First-principles data

formula & space group & case & observed & method & calculated E$_g$ (direct) [eV] \\
\hline
KTaO3 & Pm-3m & +2.4% biaxial strain in the (111) plane, other dimensions held & unstrained KTaO3 (Pm-3m): smallest direct gap = 4.35 eV (single crystal, spectroscopic ellipsometry) & PBE0 & 4.649 \\
PtZrS$_4$ & P2/m, no. 10 & - & - & GW (G₀W₀@PBEsol) & 1.313 \\
KH$_2$N & P4$_2$/ncm, no. 138 & - & - & PBE+D3(BJ) & 2.602 \\
anatase hafnium dioxide & I4$_1$/amd, no. 141 & (001) biaxial strain, ε = -0.5% & unstrained HfO2 (monoclinic, P21/c): smallest direct gap = 5.61 eV (powder, 300 K, diffuse reflectance) & HSE06@PBE & 6.633 \\